{"formula": "As2 In7 P2 Sb3", "sg": "R3m", "xc": "WC", "remark": "doubtful: it includes the strain energy of another functional's geometry", "formation energy [eV per atom]": -0.10}
{"formula": "Ge1 Hf1 Zr1", "sg": "P4/nmm", "xc": "PBEsol", "lowest optical phonon at the zone centre (negative if imaginary) [cm⁻¹]": 100.1}
{"formula": "Nb2PtAl3", "sg": "Cmmm", "case": "-1% biaxial strain in the (001) plane", "xc": "r2SCAN", "remark": "without LO-TO splitting", "highest zone-center phonon frequency [cm⁻¹]": 354}
{"formula": "Rb2LiIrBr6", "sg": "P-3m1", "case": "+2.4% biaxial strain in the (11-20) plane", "xc": "r2SCAN", "volume [Å³ per atom]": 31.7}
{"formula": "Ca2SnO4", "sg": "Pbam", "xc": "r2SCAN+D3(BJ)", "volume [Å³ per atom]": 12.9, "measured": "volume 13.02 Å³/atom (diffraction)"}
{"formula": "NbZnPt2", "sg": "P4/mmm", "xc": "HSE06", "calculated band gap [eV]": 0.00}
{"formula": "Ba3 S6 Ti2", "sg": "I4/mmm", "case": "under biaxial strain of -0.5% in the (001) plane", "xc": "rev-vdW-DF2", "density of states within about 0.4 eV of the Fermi level [states/eV per atom]": 0.630, "spin polarisation near the Fermi level [%]": 9.75, "largest spin moment on one atom [μB]": 0.127}
{"formula": "Al2 B4 P1 Sb5", "sg": "P3m1", "xc": "PET-OMat-S (machine-learned potential)", "shear modulus (Hill average) [GPa]": 50.70, "Young's modulus (Hill average) [GPa]": 125.5, "elastic constant C11 [GPa]": 144.1, "elastic constant C12 [GPa]": 39.79, "elastic constant C13 [GPa]": 40.66, "elastic constant C33 [GPa]": 195.3}
{"formula": "Fe1 Ni1 Pt1", "sg": "I4mm", "case": "under biaxial strain of +2.4% in the (110) plane", "xc": "SCAN", "net magnetic moment [μB per atom]": 1.39}
{"formula": "NbMoSi4", "sg": "C2/m", "case": "at 6 GPa", "xc": "r2SCAN", "longest distance from Nb to its first shell of neighbours [Å]": 2.648, "change in volume [%]": -2.838}
{"formula": "Al1 Ga5 Sb6", "sg": "R3", "xc": "LDA", "remark": "doubtful: it includes the strain energy of another functional's geometry", "formation energy [eV per atom]": -0.14}
{"formula": "GeSi5", "sg": "I-4m2", "case": "-1.6% uniaxial strain along [001]", "xc": "GFN1-xTB (tight binding)", "calculated band gap [eV]": 0.39}
{"formula": "SrMgO2", "sg": "P4/nmm", "case": "on the lattice of BaMgO2", "xc": "r2SCAN", "static dielectric constant": 43.2}
{"formula": "As1 Ge1 P1 Zn1", "sg": "R3m", "case": "under 1 GPa", "xc": "HSE06", "calculated band gap [eV]": 0.00}
{"formula": "Ge4S5Te3", "sg": "P3m1", "xc": "r2SCAN", "density of states within about 0.4 eV of the Fermi level [states/eV per atom]": 0.371}
{"formula": "P1 Sb1 Sc2", "sg": "P4/mmm", "xc": "MACE-MPA-0 (machine-learned potential)", "lowest optical phonon at the zone centre (negative if imaginary) [cm⁻¹]": 82.01}